Task: estimate the DFT-PBEsol result for Li2InPb (Fm-3m) (remark: doubtful).
Answer: density of states within about 0.2 eV of the Fermi level 0.336 states/eV per atom and mean Fermi velocity 11.59 10⁵ m/s

Q: What does GFN1-xTB (tight binding) give for GeN4Si2 (Pm) (at 10 GPa)?
A: The mean electron effective mass is 0.94 m_e.

Q: What does WC give for MoO5Re (Cc) (+1% biaxial strain in the (100) plane)?
A: The density of states within about 0.4 eV of the Fermi level is 0.368 states/eV per atom.

Task: estimate the DFT-PBEsol result for InSn (P6_3/mmc).
Answer: elastic constant C13 41.65 GPa, elastic constant C33 65.81 GPa, elastic constant C44 14.71 GPa, Poisson's ratio (Hill average) 0.411, longitudinal speed of sound in a polycrystal 2.907 km/s and transverse speed of sound in a polycrystal 1.128 km/s

Task: estimate the PET-OMAD-S (machine-learned potential) result for half-Heusler BiCoZr (+1.5% uniaxial strain along [110]).
Answer: volume 19 Å³/atom

Measurements on Ga0.75Al0.25N (alloy, P63mc) find a band gap of 3.95 eV (film, 106 nm, 300 K, spectroscopic ellipsometry).
Task: estimate the DFT-PBEsol result for ordered Ga0.75Al0.25N (Cm) (-2.4% uniaxial strain along [001]).
Answer: calculated band gap 2.3 eV

Measurements on O2Si (P41212) find a density of 2.3 g/cm³ (cristobalite, listed as specific gravity) and a = 4.97, c = 6.93 Å (α-cristobalite, 298 K).
Q: What does DFT-PBEsol give for alpha-cristobalite O2Si (P4_12_12)?
A: The density is 2.238 g/cm³, the mean distance to the nearest neighbour is 1.616 Å, the lattice constant a is 5.037 Å, the lattice constant c is 7.029 Å and the shortest distance from Si to another atom is 1.616 Å.

Task: estimate the DFT-PBE result for Mg3ZnO4 (Pm-3m).
Answer: static dielectric constant 14